DFT results

r2SCAN+rVV10 predicts that GeIrF8 in C2/c has a formation energy of -2.08 eV atom⁻¹.
r2SCAN meta-GGA predicts that MoBiCsSe5 in P4/nmm, no. 129 has a V/N of 29.7 Å³ per atom.
r2SCAN+rVV10 predicts that PtSi2As4 in C2/m, no. 12 has a formation energy of -0.29 eV atom⁻¹.
r2SCAN meta-GGA predicts that the (11-21) surface of Co5Ni in P-62m has an E_surf of 2.53 J/m².
r2SCAN meta-GGA gives hexagonal Co3N a density of 8.19 g/cm3, a decomposition energy (negative if stable) of 174 meV atom⁻¹, a crystal binding energy relative to isolated atoms of 4.57 eV atom⁻¹ and a Fermi-level density of states of 0.43 per eV per atom. When Co3N (hexagonal close-packed) is measured, the density is 7.92 g/cm³.
r2SCAN+rVV10 gives NiTe in R3m a V/N of 18.8 Å³ per atom. In experiments on NiTe (P63/mmc), the volume is 18.45 Å³/atom (diffraction).
r2SCAN+rVV10 predicts that TaC2O6 in P1, no. 1 has a formation energy of -1.95 eV atom⁻¹.
DFT (PBEsol) gives IrOsW in I4_1/amd, no. 141 a magnetization M of 0.00 μ_B/atom.
r2SCAN+U gives Y3TiO6 in Cmmm a largest atomic magnetic moment of 0.63 Bohr magnetons, a saturation magnetic polarisation J_s of 0.00 T and a magnetic energy difference ΔE = E_other − E_FM (lowest-energy other order) of -66 meV per magnetic atom.
HSE06 hybrid DFT predicts that AlMn3LaN4 in I4_1/a, no. 88 has a calculated E_gap of 0.95 eV.
r2SCAN+rVV10 gives FeCsSe2 in C2/c, no. 15 a V/N of 30.9 Å³ per atom.
r2SCAN meta-GGA gives the (112) face of Sn2Os4TaLu in P4/mmm, no. 123 a WF of 4.50 eV.